Simulation summary

Y₂Ni₄SnGe₃ (space group #115); vdW-DF-C09; DOS within ~0.4 eV of EF: 0.581 states/eV per atom
TiPt₅ (space group #10); SCAN+rVV10; DOS within ~0.4 eV of EF: 0.773 states/eV per atom
M-YTaO4 (space group C2/c), Na substituting for Y, 1 in 4; HSE06; calculated width of the largest electronic gap close to EF: 3.240 eV; calculated energy gap between occupied and unoccupied states: 0.252 eV; net spin magnetisation per cell: 2 μB; largest on-site spin moment: 0.488 μB; vs observed: undoped YTaO4 (C2/c): band gap = 5.0 eV (transmittance)
BaScB₂O₆ (space group #148), C incorporated on the B sublattice, 1 in 8; r2SCAN+D3(BJ)-ATM; DOS within ~0.4 eV of EF: 0.375 states/eV per atom
Sc₅SiS₄ (space group #87); MACE-MPA-0 (machine-learned potential); isotropic shear modulus μ (Hill approximation): 63.61 GPa; VRH Young's modulus: 154.5 GPa; c11: 204.6 GPa; c12: 40.36 GPa; c13: 21.34 GPa; c33: 235.8 GPa
Hf₂CoCu₃Al₂ (space group #156), neutral Hf-site vacancy (8-fold site), 32-atom cell; r²SCAN; mean outward displacement of first-shell atoms from the defect site: -0.024 Å; maximum host-atom displacement: 0.082 Å
VTa₂NbC₄(11-20) surface (space group #166), 7.7 Å film; HSE12 (remark: doubtful: it includes the strain energy of another functional's geometry); specific surface energy: 3.48 J m⁻²
In₃Te₄ (space group #166), Sn incorporated on the In sublattice (site 1 of 2), 1 in 12; LDA (remark: doubtful: it includes the strain energy of another functional's geometry); substitution energy: 0.11 eV
CsRbBr₂F₂ (space group #107); PET-MAD-S 1.6 (machine-learned potential); isotropic shear modulus μ (Hill approximation): 8.25 GPa; VRH Young's modulus: 21.90 GPa; c11: 29.07 GPa; c12: 13.90 GPa; c13: 13.09 GPa; c33: 60.04 GPa
Co₂Ni₃Al₂ (space group #12), neutral O interstitial, 28-atom cell; r²SCAN; DOS within ~0.4 eV of EF: 0.680 states/eV per atom; DOS spin polarization near EF: -45.96 %; net spin magnetisation per cell: 15.38 μB; largest on-site spin moment: 1.776 μB
CaTi₂Ir₂(100) surface (space group #139), 6.3 Å film; r2SCAN+SOC; DOS within ~0.2 eV of EF: 0.877 states/eV per atom
IrCo6 (space group P-6m2); LDA; DOS within ~0.4 eV of EF: 1.099 states/eV per atom; DOS spin polarization near EF: -27.77 %; largest on-site spin moment: 1.680 μB
Mn₃AgN (space group #115), neutral N-on-Ag antisite, 30-atom cell; BEEF-vdW; DOS within ~0.4 eV of EF: 0.765 states/eV per atom; DOS spin polarization near EF: 4.29 %; net spin magnetisation per cell: 0.403 μB; largest on-site spin moment: 3.500 μB
Hf₂Ti₃Nb₃C₄ (space group #156), neutral Hf-on-Nb antisite (site 1 of 3), 48-atom cell, from the pure elements; PBEsol; E_form: -0.29 eV
SrFe₂PAs (space group #107), neutral Sr-site vacancy, 25-atom cell; HSE06; DOS within ~0.4 eV of EF: 0.462 states/eV per atom
MgO2 (space group Pa-3), Cd substituting for Mg, 1 in 16; GW (G0W0@r2SCAN); calculated width of the largest electronic gap close to EF: 7.053 eV; calculated energy gap between occupied and unoccupied states: 7.053 eV; vs observed: MgO2 (Pa-3): optical gap = 4.41 eV (nanostructure, UV-Vis absorption)
Cu₄Sn (space group #125); HSE06; calculated band-gap energy: 0.00 eV
SiP₂O₇ (space group #14), Ga incorporated on the Si sublattice, 1 in 4; PBEsol (remark: doubtful); net spin magnetisation per cell: 0.448 μB; largest on-site spin moment: 0.033 μB
delafossite PdCoO₂ (space group #166), Cd incorporated on the Co sublattice, 1 in 7; PBEsol; substitution energy: 2.63 eV
spinel ZnGa2O4 (space group Fd-3m), Nb substituting for Zn, 1 in 4; HSE06 (remark: doubtful: it includes the strain energy of another functional's geometry); substitution energy: 2.44 eV
RuAl₁₂(001) surface (space group #204), 11.2 Å film; PBEsol; DOS within ~0.2 eV of EF: 0.375 states/eV per atom
ZnIn₂SeS₃ (space group #8); PBEsol; compression modulus: 42 GPa
YAuBi₂, film with its surfaces parallel to the (101) planes, about 8 Å thick ({112} on the underlying tetragonal axes); BEEF-vdW; electron work function: 4.30 eV
theta-TaN (space group P-6m2), Nb substituting for Ta, 12.5% Nb; PBEsol; DOS within ~0.4 eV of EF: 0.079 states/eV per atom